Computed values

## La2CaNi2 [#65]
r2SCAN results
mass density: 5.414 g/cm3
average nearest-neighbor distance: 2.902 Å
lattice parameter a: 4.194 Å
lattice parameter b: 16.60 Å
unit cell dimension c: 3.836 Å
average of the 2 shortest interatomic distances from the Ca site: 3.312 Å

## ordered Ta0.75Nb0.25W [#25]
r2SCAN results
mass density: 16.57 g/cm3
average nearest-neighbor distance: 2.636 Å
lattice parameter a: 5.158 Å
lattice parameter b: 5.187 Å
unit cell dimension c: 5.137 Å
average of the 14 shortest interatomic distances from the Nb site: 3.001 Å

## ordered Mg0.25Hg0.75Se [#215]
r2SCAN results
mass density: 6.798 g/cm3
average nearest-neighbor distance: 2.617 Å
lattice parameter a: 6.128 Å
average distance between Mg and its 4 nearest neighbours: 2.581 Å
average distance between Hg and its 4 nearest neighbours: 2.679 Å

## Hf2CSn MAX phase [#194]
PBEsol results
mass density: 11.94 g/cm3
average nearest-neighbor distance: 2.459 Å
lattice parameter a: 3.303 Å
unit cell dimension c: 14.35 Å
average of the 3 shortest interatomic distances from the Hf site: 2.265 Å
observed: density = 11.8 g/cm³, a = 3.32, c = 14.388 Å

## Hf3Co2In3 [#189]
r2SCAN results
mass density: 11.30 g/cm3
average nearest-neighbor distance: 2.746 Å
lattice parameter a: 7.222 Å
unit cell dimension c: 3.245 Å
average of the 12 shortest interatomic distances from the Hf site: 2.970 Å

## LaSi5 [#71]
r2SCAN results
mass density: 4.133 g/cm3
average nearest-neighbor distance: 2.555 Å
lattice parameter a: 3.738 Å
lattice parameter b: 6.283 Å
unit cell dimension c: 9.558 Å
average distance between Si and its 3 nearest neighbours: 2.499 Å

## Ta2W3Ge [#166]
r2SCAN results
mass density: 16.30 g/cm3
average nearest-neighbor distance: 2.753 Å
lattice parameter a: 5.211 Å
unit cell dimension c: 12.81 Å
average of the 6 shortest interatomic distances from the W site: 2.608 Å

## MnNiSe2 [P-4m2]
rVV10 results
mass density: 5.924 g/cm3
average nearest-neighbor distance: 2.363 Å
lattice parameter a: 3.698 Å
unit cell dimension c: 5.568 Å
average of the 8 shortest interatomic distances from the Ni site: 2.489 Å

## MoW3 [P2/m]
r2SCAN results
mass density: 16.96 g/cm3
average nearest-neighbor distance: 2.739 Å
lattice parameter a: 2.742 Å
lattice parameter b: 4.474 Å
unit cell dimension c: 5.249 Å
interaxial angle β in the conventional cell: 100.0 degrees

## LiC2N2Br [#12]
PBEsol results
mass density: 2.380 g/cm3
average nearest-neighbor distance: 1.469 Å
lattice parameter a: 6.012 Å
unit cell dimension c: 8.130 Å
average of the 6 shortest interatomic distances from the Li site: 2.450 Å

## Sn4Se5S3 [Cm]
HSE06 results
mass density: 5.182 g/cm3
average nearest-neighbor distance: 2.630 Å
lattice parameter a: 13.12 Å
lattice parameter b: 7.516 Å
unit cell dimension c: 7.690 Å
interaxial angle β in the conventional cell: 125.3 degrees

## PtAsO2F6 [#65]
r²SCAN+D3(BJ) results
mass density: 5.338 g/cm3
lattice parameter a: 5.855 Å
lattice parameter b: 7.717 Å
unit cell dimension c: 5.727 Å